| Crystal | Space group | Case | Theory | Remark | Result | lab value |
|---|---|---|---|---|---|---|
| Al1 In1 N2 | P3m1 | -1% uniaxial strain along [0001] | DFT (PBEsol) | - | theoretical band gap 0.92 eV | Al0.5In0.5N (alloy, wurtzite, P63mc): optical gap 2.56 eV (film, sputtered on sapphire, degenerate n-type 10^20-10^21 cm-3, Burstein-Moss shifted) |
| Sb2 Se3 | Pnma | +1.5% biaxial strain in the (100) plane, other dimensions held | HSE06@PBE | - | theoretical min. direct gap 1.283 eV | unstrained Sb2 Se3 (orthorhombic, Pnma): smallest direct gap 1.17 eV (298 K) |
| MoAl3 | I4/mmm | - | EAM (force field) | doubtful: it relaxed to a cell whose proportions differ from the given one's by over 8% | volume per atom 17.0 Å^3/atom | MoAl3 (Cm): volume 15.11 Å³/atom (diffraction) |
| As1 B1 In1 N1 | P$\bar{6}$m2 | - | PBE+D3(BJ) | - | elastic stiffness constant C$_{33}$ 21.11 GPa; elastic stiffness constant C$_{44}$ 1.40 GPa | - |
| Fe1 La2 O6 Sc1 | P4/mmm | - | PET-OMat-S (machine-learned potential) | - | volume per atom 12.9 Å^3/atom | - |
| Y2ScInN4 | P2/m | - | DFT (PBEsol) | without LO-TO splitting | highest phonon wavenumber at q = 0 (without LO–TO splitting) 572 cm-1 | - |
| trigonal PtBi$_2$ | P31m | -1.5% biaxial strain in the (0001) plane | DFT (PBE) | - | density of states N(E) averaged over approximately E$_F$ ± 0.2 eV 0.347 states/eV per atom | - |
| Mo2 Ta1 | Fmmm | - | EAM (force field) | - | volume per atom 16.3 Å^3/atom | - |
| Ba1 O6 Sn1 Sr1 Ti1 | Pmmm | +0.5% uniaxial strain along [001] | DFT (PBEsol) | - | volume per atom 13.0 Å^3/atom | - |
| Ti4CoNi3Si4 | Pm | - | r2SCAN+rVV10 | - | density of states N(E) averaged over approximately E$_F$ ± 0.4 eV 0.603 states/eV per atom | - |
| Ni5 Pd3 | Pm | - | DFT (PBEsol) | - | theoretical band gap 0.00 eV | - |
| Ba1 Ca1 O6 Zr2 | P4/mmm | - | PBE+U | - | theoretical min. direct gap 3.481 eV | - |
| As1 Ga1 Mg3 | Pm$\bar{3}$m | - | PET-MAD-S 1.6 (machine-learned potential) | - | E$_{form}$ 0.04 eV per atom | - |
| SnGeSe2 | Pm | - | DFT-LDA | doubtful | G$_{VRH}$ 26.33 GPa; VRH Young's modulus 67.17 GPa; Poisson's ratio (Hill) 0.276; longitudinal sound velocity v$_l$ (polycrystalline) 3.748 km/s; v$_t$ (polycrystal) 2.086 km/s; θ$_D$ from the mean sound velocity 239.9 K | - |
| B27 FeB | - | -0.75% biaxial strain in the (001) plane | DFT (PBE) | - | maximum distance from Fe to its first-shell neighbors 2.165 Å; out-of-plane strain normal to (001) 0.601 % | - |
| Cl4 Hf1 N4 Ti3 | Cmm2 | - | PBE+D3(BJ) | doubtful | harmonic mean of the directional hole effective masses 0.363 m_0 | - |